Sr2CuInO3Te in P4/nmm
functional: DFT (PBEsol)
V/N: 17.6 Å³/atom

MoSi2-type Ti2Pd in I4/mmm
functional: hybrid DFT (HSE06)
V/N: 15.9 Å³/atom
experimental value: volume 16.00 Å³/atom (diffraction)